DFT results

We ran PBE on Hf4CN3 in R-3m and found that its DOS within ~0.2 eV of EF is 0.266 states/eV per atom.
We ran LDA on SiSn in R-3m and found that its softest optical mode frequency at q = 0 (negative if unstable) is 50.93 cm^-1.
We ran r2SCAN on Al2AsN in Cm (-0.5% biaxial strain in the (010) plane) and found that its V/N is 16 Å3/atom.
We ran PBE on Pd6GeSi2 in P-6 (-3% biaxial strain in the (0001) plane) and found that its elastic strain energy is 13.13 meV per atom and its mean in-plane normal stress in the tension-positive convention is -4.679 GPa.
We ran PBEsol on Co3Cu in P-6m2 and found that its net magnetic moment μ is 1.2 μ_B/atom.
When Ti7NiSi8 in Cm is calculated with MACE-MPA-0 (machine-learned potential), the incompressibility is 139 GPa.
We ran PBEsol on HfSnS4 in Cmmm (at 3 GPa) and found that its computed band gap Eg is 0.0 eV.
Experiment gives unstrained CsAu3Se2 (P-3m1) c = 5.205 Å (single crystal, single-crystal diffraction). When CsAu3Se2 in P-3m1 (-0.75% biaxial strain in the (10-10) plane) is calculated with PBEsol, the cell parameter along the c axis is 5.374 angstrom, the density is 8.300 g/cm3, the mean NN distance is 2.652 angstrom, the distance from gold to the closest atom in its first coordination shell is 2.445 angstrom, the longest Au bond length in the first coordination shell is 2.447 angstrom and the relative change in the (10-10) interplanar spacing is 0.843 %.